Simulation summary

Task: estimate the DD-r²SCANH with spin-orbit coupling result for CuK2S4V (Fddd, No. 70).
Answer: DD-r²SCANH E_g(min. direct) − E_g(fundamental) 0.21 eV

Task: estimate the HSE06 result for NaBaP (P-62m).
Answer: calculated band-gap energy 1.55 eV

Q: What does r²SCAN+rVV10 give for CdK2O2 (Pbcn, No. 60)?
A: The cell volume per atom is 18.7 Å³/atom.
When it is measured, the volume is 19.20 Å³/atom (diffraction).

Q: What does r²SCAN give for C2GaKO6 (R-3, No. 148)?
A: The compression modulus is 66 GPa.